Task: estimate the GGA-PBEsol result for Ba2Cu3Se5 in No. 65 (remark: without LO-TO splitting).
Answer: highest phonon wavenumber at q = 0 (without LO–TO splitting) 271 cm-1

Q: What does GGA-PBEsol give for YPt3B in No. 99?
A: The incompressibility is 203 GPa.
As measured, YPt3B (P4mm) has a bulk modulus of 185 GPa (synchrotron powder XRD in a diamond anvil cell with He).

Q: What does PET-MAD-S 1.6 (machine-learned potential) give for SiC in No. 136 (uniaxial [100] strain of -2%)?
A: The atomic volume is 11 Å3/atom.
In the lab, unstrained SiC (24-layer polytype, R3m) shows a volume of 10.37 Å³/atom (diffraction).

Q: What does r2SCAN+D4+SOC give for Hg3BiClI2 in No. 6?
A: The atomic volume is 37 Å3/atom.

Task: estimate the GGA-PBEsol result for W2CGe in R3m.
Answer: Debye temperature from elastic constants 320.7 K

Q: What does MS-PBEl give for perovskite YRuO3?
A: The magnetic moment per atom is 0.2 μB per atom.

Q: What does r²SCAN give for Y3Cd2Ag in No. 123?
A: The enthalpy of formation is -0.4 eV atom⁻¹.

Q: What does r²SCAN give for TiW3CN3 in No. 187?
A: The electron-phonon resistivity at 300 K is 18 micro-ohm cm.

Q: What does DD-RSH-CAM give for CaZrGeO5 in No. 2?
A: The computed band-gap energy is 7.4 eV.

Q: What does r²SCAN give for CaCd2ZnO4 in No. 74?
A: The electron band mass is 0.22 m_e.

Q: What does HSE06 give for La4PtIn3 in No. 25?
A: The electronic DOS in a window of about ±0.2 eV centered on the Fermi energy is 0.626 states/eV per atom.

Q: What does HSE06+D3(BJ) give for TiZrSnS6 in Cm?
A: The hole effective mass mh* harmonically averaged over directions is 0.600 m_e, the VRH shear modulus G is 28.58 GPa, the Hill Young's modulus EH is 70.71 GPa, the highest phonon frequency at q = 0 for the cell used in the calculation is 381.9 cm-1 and the ν_VRH is 0.237.

Q: What does r2SCAN+SOC give for Pt3Al in No. 221?
A: The atomic volume is 15 Å3/atom.

Q: What does GGA-PBEsol give for Ti4CN in No. 119?
A: The electronic DOS in a window of about ±0.2 eV centered on the Fermi energy is 0.529 states/eV per atom, the direction-averaged ωp is 3.512 eV, the ħω_p,ab is 3.449 eV, the intraband plasma frequency ωp (E ∥ c) is 3.635 eV, the direction-averaged resistivity scaling figure of merit (ρ0λ) is 14.25 10⁻¹⁶ Ω m² and the basal-plane ρλ is 14.05 10⁻¹⁶ Ω m².

Task: estimate the DD-r2SCANH result for BaMg3O4 in No. 65.
Answer: computed band-gap energy 4.9 eV

Task: estimate the HSE06 result for CsNaZnO2 in No. 15.
Answer: average Cs-site bond length (10 nearest neighbors) 3.201 angstrom